crystal; space group; case; theory; result; observed
ZnTa2O6; R3, #146; -; HSEsol; V/N 11.9 Å^3/atom; ZnTa2O6 (Pbcn): volume 11.32 Å³/atom (diffraction)
CaCu2Al; R-3m, #166; (10-14) face; r2SCAN meta-GGA; surface formation energy 1.08 J/m2; -